Computed values

HfTi$_3$O$_8$ [Cmmm], N$_{O}$ (site 2 of 3), 6.25% N
functional: DFT-PBE
calculated max. energy gap near E$_F$: 1.530 eV
calculated electronic gap between occupied and empty levels: 0.363 eV

Ga$_3$P$_2$As [I-4m2]
functional: DFT-PBEsol
calculated max. energy gap near E$_F$: 1.276 eV
calculated electronic gap between occupied and empty levels: 1.276 eV

Ba$_4$ICl$_7$ [Pm]
functional: HSE06@PBE
calculated max. energy gap near E$_F$: 5.191 eV
calculated electronic gap between occupied and empty levels: 5.191 eV

chalcopyrite CuBS$_2$
functional: DFT-r2SCAN
calculated max. energy gap near E$_F$: 1.962 eV
calculated electronic gap between occupied and empty levels: 1.962 eV
measured: band gap = 3.61 eV (powder, UV-Vis diffuse reflectance)

α-aluminum fluoride
functional: mBJ
calculated max. energy gap near E$_F$: 11.64 eV
calculated electronic gap between occupied and empty levels: 11.64 eV
measured: band gap = 11.0 eV (approximate value)

Cd$_3$HgSeTe$_3$ [R3m], Cl$_{Se}$, 1 in 4
functional: DFT-PBEsol
calculated max. energy gap near E$_F$: 0.435 eV
calculated electronic gap between occupied and empty levels: 0.000 eV

Al$_3$InP$_4$ [P-43m], In$_{P}^{0}$, 32-atom cell
functional: rev-vdW-DF2
remark: doubtful: the moment doesn't fit the electron count, so bands are partly filled on this k-mesh
calculated max. energy gap near E$_F$: 0.633 eV
calculated electronic gap between occupied and empty levels: 0.000 eV

InGa2Al3P6 [Cm], neutral Al vacancy (site 3 of 3), 36-atom cell
functional: DFT-PBEsol
calculated max. energy gap near E$_F$: 0.457 eV
calculated electronic gap between occupied and empty levels: 0.000 eV

Ga$_3$PAs$_2$ [P3m1], Se$_{P}$ (site 1 of 2), 1 in 6
functional: DFT-PBE
calculated max. energy gap near E$_F$: 0.498 eV
calculated electronic gap between occupied and empty levels: 0.000 eV

TlBS3 [P21/c]
functional: HSEsol
calculated max. energy gap near E$_F$: 2.518 eV
calculated electronic gap between occupied and empty levels: 2.518 eV

WMoS$_3$Se [P3m1], Re$_{Mo}$, 1 in 4
functional: GFN1-xTB (tight binding)
remark: doubtful: it relaxed to a cell whose proportions differ from the given one's by over 8%
calculated max. energy gap near E$_F$: 0.699 eV
calculated electronic gap between occupied and empty levels: 0.000 eV

SnSi$_5$C$_6$ [Cm], Ga$_{Si}$ (site 1 of 5), 1 in 10
functional: DFT-r2SCAN
calculated max. energy gap near E$_F$: 1.326 eV
calculated electronic gap between occupied and empty levels: 0.000 eV

cubic aluminum nitride [F-43m], N$_{i}^{0}$, 32-atom cell
functional: HSE06@PBE
remark: doubtful
calculated max. energy gap near E$_F$: 1.753 eV
measured: undoped AlN (zincblende, F-43m): band gap = 5.4 eV (0 K)

Sn$_4$S$_5$Se$_2$Te [Cm]
functional: PBE0@PBE
calculated max. energy gap near E$_F$: 1.389 eV
calculated electronic gap between occupied and empty levels: 1.389 eV

Ge$_2$SiN$_4$ [I-42d], Si$_{Ge}^{0}$, 28-atom cell
functional: HSE06@PBE
calculated max. energy gap near E$_F$: 4.141 eV
calculated electronic gap between occupied and empty levels: 4.141 eV

WMoS$_2$Se$_2$ [Pm], Sb$_{Se}$ (site 1 of 4), 1 in 8
functional: DFT-HSE06
calculated max. energy gap near E$_F$: 1.013 eV
calculated electronic gap between occupied and empty levels: 0.000 eV
measured: WMoS2Se2 (alloy, P63/mmc): optical gap = 1.74 eV (nanostructure, UV-Vis absorbance)

Cd$_2$Sn$_2$AsP$_3$ [C2]
functional: DFT-r2SCAN
calculated max. energy gap near E$_F$: 0.564 eV
calculated electronic gap between occupied and empty levels: 0.564 eV

InGaAl₂N₄ [Pm], magnesium on the aluminum site (site 2 of 2), 1 of 8 replaced
functional: PBEsol+D3
calculated max. energy gap near E$_F$: 1.623 eV
calculated electronic gap between occupied and empty levels: 0.000 eV

SiO$_2$ (silica) [P1], F$_{O}$ (site 1 of 8), 1 in 16
functional: DFT (LDA)
calculated max. energy gap near E$_F$: 3.617 eV
calculated electronic gap between occupied and empty levels: 0.000 eV
measured: undoped SiO2 (amorphous, fused silica): band gap = 9.0 eV (298 K)

pyrargyrite silver thioantimonite [R3c], Bi$_{Sb}$, 1 in 4
functional: PBE+D3
calculated max. energy gap near E$_F$: 0.500 eV
calculated electronic gap between occupied and empty levels: 0.500 eV
measured: undoped Ag3SbS3 (R3c): band gap = 1.91 eV (single crystal, 300 K, optical absorption edge)

PbFI, two-dimensional structure, under +1.5% of biaxial strain in its plane
functional: PW91
calculated max. energy gap near E$_F$: 2.282 eV
calculated electronic gap between occupied and empty levels: 2.282 eV

wurtzite ZnO [P63mc]
functional: DFT-HSE06
calculated max. energy gap near E$_F$: 2.539 eV
calculated electronic gap between occupied and empty levels: 2.539 eV
measured: band gap = 3.4 eV (wurtzite, 300 K)

Ge$_5$SiN$_8$ [I-4], C$_{N}$ (next to 3 Ge), 1 in 16
functional: HSE06@PBE
remark: doubtful
calculated max. energy gap near E$_F$: 2.277 eV

YAl3O6 [R3], neutral O vacancy (4-fold site), 40-atom cell
functional: HSE06@PBE
calculated max. energy gap near E$_F$: 3.564 eV
calculated electronic gap between occupied and empty levels: 3.470 eV